Simulation summary

LiBiBa6N2 [P-6m2] was studied in AM05, where its average volume per atom equals 35.2 Å3/atom.

GaP was studied in DFT-PBE, where its average volume per atom equals 21.3 Å3/atom. In experiments on it, the volume is 20.24 Å³/atom (diffraction).

Within DFT-PBEsol, In2AlPSb2 [P3m1] is found to have an average volume per atom of 29.6 Å3/atom.

ordered Hg$_{0.6}$Zn$_{0.4}$Se$_{0.2}$Te$_{0.8}$ [R3m, rhombohedral] was studied in MACE-MPA-0 (machine-learned potential), where its average volume per atom equals 32.8 Å3/atom.

CoFe [C2/m] was studied in MACE-MPA-0 (machine-learned potential), where its average volume per atom equals 11.6 Å3/atom. Experimentally, CoFe (Pm-3m) has a volume of 11.66 Å³/atom (diffraction).

ordered Al$_{0.75}$Ga$_{0.25}$Sb [P$\bar{4}$3m, cubic] was studied in DFT-PBEsol, where its average volume per atom equals 29.2 Å3/atom.

MgZn3Si4N8 [P1] was studied in MACE-MPA-0 (machine-learned potential), where its average volume per atom equals 10.7 Å3/atom.

ordered ZnSi$_{0.25}$Ge$_{0.75}$N$_2$ [P1, triclinic] was studied in DFT (LDA), where its average volume per atom equals 10.8 Å3/atom.

GaAlO$_3$ [Cm, monoclinic] was studied in DFT (LDA), where its average volume per atom equals 9.7 Å3/atom.

Within DFT-r2SCAN, InGa2Al3N6 [P31m] is found to have an average volume per atom of 11.5 Å3/atom.

ordered InSb$_{0.25}$As$_{0.75}$ [P$\bar{4}$3m, cubic] was studied in DFT-PBE, where its average volume per atom equals 31.3 Å3/atom.

Within DFT-PBEsol, CdZn$_2$SeTe$_2$ [P3m1, trigonal] is found to have an average volume per atom of 27.8 Å3/atom.

Within DFT-PBE, ordered CdSe$_{0.4}$Te$_{0.6}$ [Cm, monoclinic] is found to have an average volume per atom of 33.6 Å3/atom.

Ag2MgGeTeS3 [Cc] was studied in PET-MAD-S 1.6+D3(BJ) (machine-learned potential), where its average volume per atom equals 23.7 Å3/atom.

Within rigid-ion Morse (force field), ordered SrZr$_{0.5}$Ti$_{0.5}$O$_3$ [I4/m, tetragonal] is found to have an average volume per atom of 13.1 Å3/atom.

Within MACE-MPA-0 (machine-learned potential), Al2PAs [R3m] is found to have an average volume per atom of 21.9 Å3/atom.